First-principles data

Compound  Symmetry  System  Method  Remark  Result  measured
AgMgGaF6  P-31c  positive charge carriers (holes)  r2SCAN + spin-orbit coupling  The holes are so heavy that they may hop rather than move in bands, which the calculation assumes  Seebeck coefficient at 300 K and a carrier concentration of 1e+18 cm⁻³ 808 μV K⁻¹; Seebeck coefficient at 300 K and a carrier concentration of 1e+19 cm⁻³ 610 μV K⁻¹; Seebeck coefficient at 300 K and a carrier concentration of 1e+20 cm⁻³ 412 μV K⁻¹; Seebeck coefficient at 300 K and a carrier concentration of 1e+21 cm⁻³ 212 μV K⁻¹  -
SrCdAsH  P6_3mc  -  r²SCAN  -  highest lattice vibrational frequency 1275 cm^-1; average phonon frequency ⟨ω⟩ 299 cm^-1; Debye temperature from the mean lattice vibrational frequency 574 K; width of the largest phonon bandgap 486 cm^-1; zero-point energy 55.6 meV/atom; heat capacity per unit mass at constant volume and 298 K 0.294 J g⁻¹ K⁻¹  -
barium bromate  C2/c  -  r²SCAN  -  root-mean-square displacement of Ba along one axis at 298 K 0.109 Å; root-mean-square displacement of Br along one axis at 298 K 0.117 Å; root-mean-square displacement of O along one axis at 298 K 0.145 Å  -
MgGaN  P4/nmm  -  r²SCAN  -  average phonon frequency of the Mg atoms 286 cm^-1; average phonon frequency of the Ga atoms 166 cm^-1; average phonon frequency of the N atoms 472 cm^-1  -
Sr2MnZrO6  Fm-3m  -  HSE  -  high-frequency relative permittivity 4.94; index of refraction 2.22; birefringence δ 0.000; sub-bandgap reflectance 0.144; electronic contribution to the polarizability 16.8 Å³ per formula unit  -
SnP2O6F2  P-3  at 600 K  r2SCAN+rVV10  -  median mean free path Λ of thermal energy carriers 16 nm; median group velocity of heat-carrying phonons 3.1 km s⁻¹; median heat-carrier lifetime 4.5 ps  -
stannic selenide  R-3m  at 300 K  r2SCAN+rVV10  -  lattice thermal conductivity (κl) along [100] 10 W/m·K; lattice thermal conductivity κl in the b direction 10 W/m·K; lattice part of the thermal conductivity along c 1.8 W/m·K  SnSe2 (P-3m1): thermal conductivity 6.9 W/(m K) (single crystal, in the basal plane, 300 K, laser flash), thermal conductivity 0.9 W/(m K) (single crystal, along c, 300 K, laser flash)
CsAuSe3  C2/c  -  r2SCAN + spin-orbit coupling  The undoped crystal's own electrons and holes change the coefficient by 10 μV/K or more up to 10¹⁸ per cm³ at 900 K, and the second set's often at heavier doping and lower temperature too. Those values hang on the gap, and on giving electrons and holes the same relaxation time. r2SCAN usually makes a gap too narrow. HSE06 gives these bands a gap of 1.71 eV  intrinsic carrier concentration at 600 K 3.9e+14 per cm³; intrinsic carrier concentration at 900 K 6e+16 per cm³  -